Calculated properties

Formula & Symmetry & System & Theory & Result & experiment \\
\hline
AgAuMg$_{2}$ & No. 225 & relaxed from Fm-3m & EAM (force field) & average volume per atom 19.4 Å^3/atom & - \\
Mg$_{2}$NaRbAs$_{2}$ & No. 99 & at the lattice parameters of KNaMg$_{2}$As$_{2}$ & PBE0 & calculated energy gap 2.26 eV & - \\
Ni$_{2}$BaAs$_{2}$ & No. 12 & - & rSCAN & DOS within ~0.2 eV of E$_{F}$ 0.614 states/eV per atom & - \\
nickel monophosphide & No. 63 & - & LDA & average volume per atom 11.5 Å^3/atom & NiP (Pbca): volume = 12.72 Å³/atom (diffraction) \\